r2SCAN gives the (0 1 0) M'-YTaO4 surface in P2/c an ionization potential (IP) of 7.87 eV.
r2SCAN+rVV10 gives the (1 1 0) chalcopyrite CuInSe2 surface an ionization potential (IP) of 5.13 eV. As measured, CuInSe2 (I-42d) has an ionisation energy of 5.65 eV (single crystal, (011) face, photoelectron spectroscopy).